When BaSr3O8 [Pmm2] (+1.12% shear strain between [001] and [100]) is calculated with DFT-r2SCAN, the computed smallest direct gap is 3.218 eV.

We ran DFT-PBEsol on Pb₄Zn₂S₃Te₃ [P3m1, #156] (at 3 GPa) and found that its volume is 31 Å³/atom.

We ran DFT-HSE06 on PtZr3S6Se2 [R-3m] (-0.8% uniaxial strain along [0001]) and found that its volume is 23 Å³/atom.

When SbSe₂ [Pa3̄, #205] is calculated with PBEsol+D3(BJ) (remark: doubtful: it includes the strain energy of another functional's geometry), the energy relative to the C2/m structure is 170.7 meV/atom.

We ran SOGGA on Zr2NbSb [P4/mmm] and found that its formation energy is -0.5 eV/atom.

We ran DFT-r2SCAN on Zn7BeSe7Te [P3m1] and found that its computed band gap is 1.0 eV.

When Cu₅Al₄ intermetallic [I4/mmm, #139] (-2% uniaxial strain along [100]) is calculated with MACE-MPA-0 (machine-learned potential), the energy relative to the unstrained cell is 2.101 meV/atom and the uniaxial stress, positive in tension is -2.650 GPa.

We ran DFT-r2SCAN on ScNi5 [P6/mmm] and found that its density of states within about 0.2 eV of the Fermi level is 0.724 states/eV per atom, its spin polarisation near the Fermi level is -51.10 % and its largest spin moment on one atom is 0.471 μB.

We ran DFT-HSE06 on ordered Ge₀.₂Si₀.₈ [Imm2, #44] and found that its computed smallest direct gap is 1.403 eV.

When C₄H₆As₁₀ [P2₁/c, #14] (at 2 GPa) is calculated with HSE06+D3(BJ), the computed band gap is 0.2 eV.

When gallium sesquitelluride [P6₁, #169] is calculated with DFT-PBEsol, the volume is 31 Å³/atom.

We ran DFT-r2SCAN on ordered GeSe₀.₈Te₀.₂ [Immm, #71] and found that its volume is 23 Å³/atom.

We ran DFT-HSE06 on tetragonal La₂CoO₄ [I4/mmm, #139] (remark: doubtful: the run may have ended in a false, metastable or unconverged electronic or spin state) and found that its largest spin moment on one atom is 0.944 μB. Experimentally, La2CoO4 (phase not stated) has an ordered moment of 2.9 μB (single crystal, for Co, same in both magnetic phases, not corrected for zero-point reduction, neutron diffraction).

When NbMnAl [P63/mmc] (spins alternating (11-20) planes) is calculated with HISS, the density of states within about 0.4 eV of the Fermi level is 0.450 states/eV per atom, the largest spin moment on one atom is 4.139 μB and the energy relative to the ferromagnetic start is 247.0 meV per Mn atom.

When AuAlBrI3 [P1] is calculated with vdW-DF2 (remark: doubtful: this method may have relaxed the cell to another structure than the given one), the volume is 43 Å³/atom.

When Cd₄SSe₂Te [Pmm2, #25] (at 2 GPa) is calculated with PET-MAD-S 1.6+D3(BJ) (machine-learned potential), the volume is 28 Å³/atom.

When Cu2CdSiSSe3 [Cm] is calculated with TASK, the hole mass (harmonic mean over directions) is 0.544 m_e.

We ran DFT-r2SCAN on Mn2PdNiSb2 [R3m] and found that its net magnetic moment is 1.4 μB/atom.

We ran DFT-PBEsol on RuCoPbO₆ (ruthenium cobalt lead oxide) [P312, #149] (-2.25% uniaxial strain along [0001], other dimensions held) and found that its computed band gap is 0.0 eV.

We ran DFT-HSE06 on HMnOF [Cmc2₁, #36] and found that its net magnetic moment is 0.0 μB/atom.

We ran DFT-r2SCAN on CoPd₅ intermetallic [P6̄2m, #189] (spins parallel) and found that its density of states within about 0.4 eV of the Fermi level is 1.046 states/eV per atom, its spin polarisation near the Fermi level is -62.78 % and its largest spin moment on one atom is 2.438 μB.

We ran DFT-r2SCAN on ScAg₂O₄ (scandium silver oxide) [I4₁/a, #88] (-1% biaxial strain in the (001) plane) and found that its lattice constant a is 5.687 Å, its lattice constant c is 9.896 Å, its density is 6.739 g/cm³, its mean distance to the nearest neighbour is 2.074 Å, its shortest distance from O to its first shell of neighbours is 2.054 Å and its longest distance from O to its first shell of neighbours is 2.343 Å.

We ran DFT-PBEsol on TiPt2Al [P4/mmm] (-3% biaxial strain in the (001) plane) and found that its density of states within about 0.2 eV of the Fermi level is 0.514 states/eV per atom, its mean Fermi velocity is 4.566 10⁵ m/s and its mean in-plane stress, positive in tension is -8.236 GPa.

When ZnAl₂GeO₆ [P3̄m1, #164] is calculated with MACE-MPA-0+D3(BJ) (machine-learned potential), the volume is 10 Å³/atom.

When RuCo₂Ni intermetallic [Cm, #8] (+1.5% biaxial strain in the (010) plane) is calculated with DFT-PBEsol, the density of states within about 0.2 eV of the Fermi level is 1.441 states/eV per atom, the mean Fermi velocity is 2.452 10⁵ m/s, the spin polarisation near the Fermi level is -9.88 %, the largest spin moment on one atom is 1.420 μB and the mean in-plane stress, positive in tension is 6.265 GPa.

When Mg₂AgAu₃Zn₁₀ intermetallic [Cm, #8] is calculated with DFT-r2SCAN, the density of states within about 0.4 eV of the Fermi level is 0.260 states/eV per atom.

When MnGa₂Al₆ intermetallic [P6̄2m, #189] (+1% uniaxial strain along [0001]) is calculated with DFT-PBEsol, the volume is 16 Å³/atom.

When hexagonal Mn₃Sn is calculated with MACE-MPA-0 (machine-learned potential), the shear modulus (Hill average) is 49.46 GPa, the Young's modulus (Hill average) is 123.4 GPa, the elastic constant C11 is 160.0 GPa, the elastic constant C12 is 62.85 GPa, the elastic constant C13 is 29.61 GPa and the elastic constant C33 is 170.9 GPa. In the lab, Mn3Sn (P63/mmc) shows a C13 of 18.1 GPa (hexagonal kagome, antiferromagnetic, single crystal, 300 K, resonant ultrasound spectroscopy) and a C33 of 165.3 GPa (hexagonal kagome, antiferromagnetic, single crystal, 300 K, resonant ultrasound spectroscopy).

When dicobalt boride [I4/mcm, #140] (+1.2% biaxial strain in the (001) plane) is calculated with PET-OMat-S (machine-learned potential), the volume is 9 Å³/atom. Experiment gives unstrained Co2B (I4/mcm) a volume of 8.85 Å³/atom (diffraction).

We ran DFT-PBEsol on CdPdPtGe₂ (cadmium palladium platinum germanide) [I4̄m2, #119] and found that its density of states within about 0.2 eV of the Fermi level is 0.356 states/eV per atom.

We ran DFT-PBEsol on FePd₄Ni₄ intermetallic [C2/m, #12] (-1% biaxial strain in the (100) plane) and found that its volume is 12 Å³/atom.

We ran DFT-HSE06 on CoCuAuNi₂ intermetallic [P4mm, #99] (-1.6% biaxial strain in the (001) plane) (remark: doubtful: the cell isn't fully relaxed) and found that its net magnetic moment is 0.8 μB/atom.